Compound	Symmetry	Case	Theory	Remark	Result	expt.
(010)-oriented Sr2CaP4 surface	Fdd2	8.6 Å thick layer	SCAN	-	IP 3.30 eV	-
Ni3RuCo4Si3Ge	Pm	-	PET-OMat-S (machine-learned potential)	-	G_VRH 83.78 GPa; VRH-averaged elastic modulus E 221.3 GPa; highest Gamma-point phonon wavenumber of the calculated cell 412.1 cm-1; Ru4Co4Si3Ge–Ni4Co4Si3Ge mixing energy (Pm endmembers as reference) 7.275 meV per atom; Poisson's ratio (Voigt–Reuss–Hill average) 0.321; longitudinal acoustic velocity (polycrystalline average) 6.234 km s⁻¹	-
FeCuO3	R-3	neutral O vacancy, 40-atom cell	r2SCAN+rVV10	not the ground state	calculated energy gap between occupied and unoccupied states 0.000 eV	-
Li2CdSiTe4	I-42m	-	DFT-r2SCAN	-	G_VRH 12.49 GPa; VRH-averaged elastic modulus E 32.84 GPa; elastic modulus C11 44.12 GPa; elastic modulus C12 28.37 GPa; elastic modulus C13 21.87 GPa; elastic modulus C33 36.44 GPa	-
Cd2Ge2AsP3	C2	-	DFT (LDA)	-	conduction-band effective mass 0.05 m0	-
BaAg2VS4	I222	-	DFT-PBEsol	-	lowest q = 0 optical phonon frequency ν_opt (minus sign if imaginary) 18.09 cm-1	-
NbMoAl6	C2/m	-	DFT-r2SCAN	-	density of states N(E) averaged over approximately E_F ± 0.4 eV 0.225 states/eV per atom; spin polarization ratio near the Fermi energy 16.79 %; maximum local spin moment 0.529 μB	-
(11-20)-oriented BaPdAs surface	P-6m2	4.3 Å thick layer	HISS	-	WF 3.86 eV	-
(110)-oriented cesium sodium iron chloride double perovskite surface	-	7.3 Å thick layer	DFT-r2SCAN	-	electron affinity (EA) 5.03 eV	-
SnZrGe2O7	C2	neutral Sn self-interstitial, 33-atom cell, μ_i = μ_i(pure element)	DFT-HSE06	-	defect formation enthalpy ΔH_f 3.94 eV	-
CsLi2BiBr6	R-3	Ni incorporated on the Li sublattice, on 1 of 6 sublattice sites	DD-r2SCANH	doubtful	calculated largest gap near E_F 2.829 eV	-
Na8Mo2N4S3O	P1	-	DFT-HSE06	-	volume per atom 19.3 Å³ per atom	-
La2SnI2	P-3m1	sheet, 3 ML	r2SCAN+D3(BJ)	-	IP 4.62 eV	-
Pd5In6	C2/m	Ag incorporated on the Pd sublattice (site 3 of 3), on 1 of 15 sublattice sites	DFT-r2SCAN	doubtful	substitutional energy 1.14 eV	-
SrAgGe3	I4mm	-	PBEsol+D3(BJ)	doubtful: it includes the strain energy of another functional's geometry	formation energy -0.38 eV atom⁻¹	-
TiNbCAs	P-6m2	(11-20) surface, 6.5 Å film	optB88-vdW	doubtful: it includes the strain energy of another functional's geometry	surface energy 2.40 J m-2	-
LaAg2Sn	P63/mmc	(11-20) surface, 11.9 Å film	optB88-vdW	-	density of states N(E) averaged over approximately E_F ± 0.2 eV 0.658 states/eV per atom	-
(100)-oriented Hf2Te3 surface	P21/m	13.9 Å thick layer	DFT-r2SCAN	-	average nearest-neighbor distance 2.852 Å; height difference between the highest and lowest nuclei in the film 13.63 Å; smallest interatomic separation 2.768 Å	-
Hf8FeCoZn2	I4/mmm	-	SevenNet-0 (machine-learned potential)	-	formation energy -0.21 eV atom⁻¹	-
Zn8S5SeTe2	P3m1	neutral Zn vacancy (site 3 of 8), periodic cell with 48 atoms	DFT (LDA)	-	maximum local spin moment 0.000 μB	-
Ti3MnO8	Cm	-	DFT-PBEsol	-	incompressibility 195 GPa	-
ZrS3 (zirconium trisulphide)	P21/m	-	DD-r2SCANH	-	calculated largest gap near E_F 2.236 eV; calculated energy gap between occupied and unoccupied states 2.236 eV	band gap = 2.0 eV (roughly, at an unstated temperature)
VH4O2Cl2	C2/m	Br substituting for Cl, 1 in 10	rev-vdW-DF2+U	not the ground state	cell spin magnetic moment 15 μB; maximum local spin moment 2.717 μB	-
TaPd5Ag2	Fmmm	-	r2SCAN+SOC	-	density of states N(E) averaged over approximately E_F ± 0.4 eV 0.403 states/eV per atom	-